Calculated properties

HSE06 hybrid DFT run on cobalt(II) fluorosulfate (CoS₂O₆F₂) [P3̄, trigonal] finished: computed band gap = 4.92 eV
r2SCAN meta-GGA run on KVSe₂ [P6₃/mmc, hexagonal], (112̄0) surface plane, 5.2 Å thick film (remark: doubtful: the cells may differ in a second way, such as a distortion that only some of them made, so their differences needn't come from the stated change) finished: computed band gap = 0.43 eV
DFT (PBEsol) run on Pd2PtGe2 [Cmc21], (010) surface, 13.6 Å film finished: computed band gap = 0.00 eV
HSE12 run on YIrPtSi2 [P4/nmm], (100) surface, 8.2 Å film finished: computed band gap = 0.00 eV
HSE06 hybrid DFT run on SrMg₂CrN₄ [Pmn2₁, orthorhombic] finished: computed band gap = 2.80 eV
HSE06 hybrid DFT run on LaYFe₂CGe₂ [Cm, monoclinic] finished: computed band gap = 0.00 eV
HSEsol run on lanthanum monoxide (LaO) [I4̄3m, cubic], (001) surface plane, 11.1 Å thick film finished: computed band gap = 0.00 eV [experiment: bulk LaO (NaCl type, Fm-3m): band gap 0 eV (metallic, no gap)]
HSE12s run on ScZrTi₂P₂ [I4mm, tetragonal] finished: computed band gap = 0.00 eV
HSE03 run on SrSeO4 [I41/a], (001) surface, 6.1 Å film finished: computed band gap = 5.54 eV
r2SCAN meta-GGA run on MnAu3 [I4/mmm], (100) surface, 8.0 Å film finished: computed band gap = 0.00 eV
HSE06 hybrid DFT run on Zr₃N₂ [R3m, rhombohedral], (112̄0) surface plane, 9.6 Å thick film finished: computed band gap = 0.00 eV
BLYP run on SrIrNiSb₂ [P4/nmm, tetragonal] finished: computed band gap = 0.00 eV
DFT-LDA run on half-Heusler ScNiSb [F4̄3m, cubic] finished: computed band gap = 0.27 eV [experiment: band gap 0.38 eV (Arrhenius fit of resistivity)]
BEEF-vdW run on CaTiF6 [Fm-3m], (001) surface, 12.3 Å film finished: computed band gap = 4.52 eV
r2SCAN meta-GGA run on Sr₅Ta₂Sb₂O₁₅ [P3m1, trigonal] finished: computed band gap = 3.52 eV
rMS-RPBEl run on InAl₄As₂Sb₃ [Cm, monoclinic] finished: computed band gap = 1.05 eV
HSE06 hybrid DFT run on TaRu5Si4 [P4/mmm], (101) surface, 11.4 Å film finished: computed band gap = 0.00 eV
DD-r2SCANH run on TaPtAl [F4̄3m, cubic] finished: computed band gap = 1.06 eV
HSE06 hybrid DFT run on Ti₂NbGe₂ [P4/mbm, tetragonal], (100) surface plane, 13.6 Å thick film finished: computed band gap = 0.00 eV
revPBE0 run on MgHgO₂ [R3̄m, rhombohedral] finished: computed band gap = 4.11 eV
HSE06 hybrid DFT run on CaMg₄La₅ [P4/mmm, tetragonal], (110) surface plane, 11.1 Å thick film finished: computed band gap = 0.00 eV
DFT (PBEsol) run on Cs2PdS2 [Immm], (010) surface, 14.7 Å film finished: computed band gap = 0.73 eV
HSE06 hybrid DFT run on YAuIn [P6̄2m, hexagonal], (101̄0) surface plane, 19.8 Å thick film finished: computed band gap = 0.00 eV
HSE06 hybrid DFT run on W₂Te₅Se [P1, triclinic] finished: computed band gap = 0.00 eV